DFT results

Formula	Space group	Case	Theory	Remark	Result	measured
CdSiAs2 (cadmium silicon arsenide)	Aem2	-	DFT-LDA	-	mean atomic volume 23.4 Å3/atom	-
CoRh	P-6m2	-	SevenNet-0 (machine-learned potential)	-	ΔE_f 0.08 eV atom⁻¹	-
Co2Cu	P-3m1	-	DFT (PBE)	-	elastic stiffness coefficient c12 125.3 GPa; elastic stiffness coefficient c13 91.76 GPa; elastic stiffness coefficient c33 320.1 GPa; elastic stiffness coefficient c44 64.06 GPa; maximum local spin moment 1.631 μB; intraband plasma frequency ω_p (isotropic average) 6.275 eV	-
MgZn3S4	Pmm2	-	SevenNet-0 (machine-learned potential)	-	mean atomic volume 20.9 Å3/atom	-
FeCo3	Pmm2	-	DFT (PBEsol)	-	length of lattice vector a 2.467 angstrom; cell parameter along the b axis 4.048 angstrom; lattice parameter c 4.269 angstrom; crystallographic density D_x 9.061 g/cc; mean NN distance 2.457 angstrom; min. Co–1NN distance 2.451 angstrom	-
W3MoS8	Pmm2	-1% biaxial strain in the (010) plane	HSE06@PBE	-	computed lowest direct bandgap 1.881 eV	Mo0.25W0.75S2 (alloy, P63/mmc): optical gap = 1.9 eV (1 layer, reflectance contrast at room temperature)
Cd5SSe4	R3m	-	PET-OMat-S (machine-learned potential)	-	ΔE_f -0.62 eV atom⁻¹	-
Ga2B3N3As2	Cm	6 GPa	DFT (PBEsol)	-	computed lowest direct bandgap 1.092 eV	-
Hf4ZrNbN6	P3m1	under biaxial strain of +3% in the (0001) plane	DFT (PBE)	-	density of states within about 0.4 eV of the Fermi energy 0.334 states/eV per atom; E(ε) − E(0) 25.91 meV atom⁻¹; average in-plane normal stress (+ tensile, − compressive) 11.84 GPa	-
kochkarite (PbBi4Te7)	-	+1.6% [11-20] uniaxial strain	PBE+D3(BJ)	-	mean atomic volume 33.8 Å3/atom	-
W2Co2CuAl3	Pmmm	-	PET-OMat-S (machine-learned potential)	doubtful: it relaxed to a cell whose proportions differ from the given one's by over 8%	Hill shear modulus 53.84 GPa; Hill-averaged Young's modulus 146.6 GPa; Poisson's ratio (Voigt–Reuss–Hill average) 0.361; v_L (polycrystal) 5.055 km s⁻¹; transverse wave speed c_T in a polycrystalline solid 2.357 km s⁻¹; elastic Debye temperature θ_D 331.9 K	-
LiPtCdGa	F-43m	-	DFT (PBE)	without LO-TO splitting	highest phonon wavenumber at q = 0 (without LO–TO splitting) 309 cm^-1	-
h-scandium nitride	P6_3/mmc	-	DFT (PBE)	-	elastic Debye temperature θ_D 615.9 K	ScN (Fm-3m): Debye temperature = 721 K
WO3	Pm-3m	+1% biaxial strain in the (001) plane, other dimensions held	GW (G₀W₀@PBE)	-	computed lowest direct bandgap 2.132 eV	unstrained WO3 (P21/c): smallest direct gap = 3.5 eV (direct optical gap, photoelectrochemical)
Ga2O3 (gallium oxide)	R-3	-	MACE-MPA-0 (machine-learned potential)	-	E − E(C2/m) 85.57 meV atom⁻¹	-
cubic dicalcium silicide	-	-	PBE0@PBE	-	computed bandgap 1.72 eV	Ca2Si (Pnma): band gap = 0.9 eV (298 K, from conductivity slope or optical absorption edge, not stated which)